Q: What does DFT (PBEsol) give for SrCaZnS3 in C2/c?
A: The mean distance from the Zn site to its 6 nearest neighbours is 2.683 Å.

Task: estimate the DFT (PBEsol) result for InAl4N2P3 in R3m.
Answer: lattice constant a 3.639 Å, lattice constant c 44.89 Å, density 3.325 g/cm³ and mean distance to the nearest neighbour 2.109 Å

Q: What does DFT (r2SCAN) give for AuCu in I41/amd?
A: The volume is 14.6 Å³/atom.
Measurements on AuCu (P4/mmm) find a volume of 14.39 Å³/atom (diffraction).

Q: What does MS0 give for Ca2AgCd in P4/mmm (remark: doubtful)?
A: The mean Fermi velocity is 5.700 10⁵ m/s.

Q: What does DFT-LDA give for CsSbCl6 (cesium hexachloroantimonate) in R-3 ((0001)-plane biaxial strain: -1.2%)?
A: The volume is 26.1 Å³/atom.

Task: estimate the DFT (r2SCAN) result for RbKPb2Sb2 in P4mm.
Answer: density 5.386 g/cm³, mean distance to the nearest neighbour 3.380 Å, lattice constant a 5.393 Å and mean distance from the Pb site to its 4 nearest neighbours 3.233 Å

Q: What does DFT (r2SCAN) give for VSn in R-3m?
A: The density of states within about 0.2 eV of the Fermi level is 1.004 states/eV per atom, the mean Fermi velocity is 3.484 10⁵ m/s, the Drude plasma energy (mean over directions) is 4.675 eV, the Drude plasma energy (in the basal plane) is 4.507 eV, the Drude plasma energy (along c) is 4.994 eV and the resistivity times mean free path, ρλ (mean over directions) is 10.02 10⁻¹⁶ Ω m².

Task: estimate the PET-OMat-S (machine-learned potential) result for HfZrSnC in P-3m1.
Answer: lowest optical phonon at the zone centre (negative if imaginary) 58.88 cm⁻¹